Calculated properties

[DFT (PBEsol)] B1 PbS, +0.75% axial strain in the [001] direction (remark: without LO-TO splitting): top zone-centre optical mode = 76 cm^-1 [measured: unstrained PbS (Fm-3m): highest zone-centre phonon 65.04 cm⁻¹ (300 K, zone-centre TO phonon)]